Q: What does BLYP give for Ca3Hf2S7 in I4/mmm (on the lattice of Ca3Hf2Se7)?
A: The calculated band gap is 0.52 eV.

Q: What does PET-OMat-S+D3(BJ) (machine-learned potential) give for 1T-platinum disulfide (remark: doubtful: it relaxed to a cell whose proportions differ from the given one's by over 8%)?
A: The volume is 17.3 Å³ per atom.
In experiments on PtS2 (P-3m1), the volume is 18.26 Å³/atom (diffraction).

Q: What does PET-MAD-S 1.6 (machine-learned potential) give for AgAs2BaCu in #129?
A: The formation energy is -0.61 eV per atom.

Q: What does GGA-PBEsol give for Ge6Ir7Y4 in #229?
A: The volume is 16.8 Å³ per atom.

Task: estimate the PET-MAD-S 1.6+D3(BJ) (machine-learned potential) result for Cd6S2SeTe3 in #156 (-0.8% biaxial strain in the (10-10) plane).
Answer: volume 29.9 Å³ per atom

Task: estimate the GGA-PBEsol result for AgCu3Zn4 in #123.
Answer: formation energy -0.07 eV per atom

Q: What does GGA-PBEsol give for CoSiW in #216 (remark: without LO-TO splitting)?
A: The highest zone-center phonon is 337 cm⁻¹.

Task: estimate the r2SCAN+D3(BJ) result for S6SnWZr in #8 (remark: doubtful).
Answer: density of states within about 0.2 eV of the Fermi level 0.344 states/eV per atom

Task: estimate the r2SCAN-L result for Be2Hg2SeTe3 in #156.
Answer: volume 27.6 Å³ per atom

Q: What does r2SCAN+D3(BJ) give for Ag2Cl6Sn in #148 (-3% biaxial strain in the (0001) plane)?
A: The volume is 23.0 Å³ per atom.

Task: estimate the HSE06 result for NbS6Sn2 in #162 (remark: doubtful: it includes the strain energy of another functional's geometry).
Answer: formation energy -0.56 eV per atom

Task: estimate the AM05 result for Re3Sb2V3 in #155.
Answer: calculated band gap 0.00 eV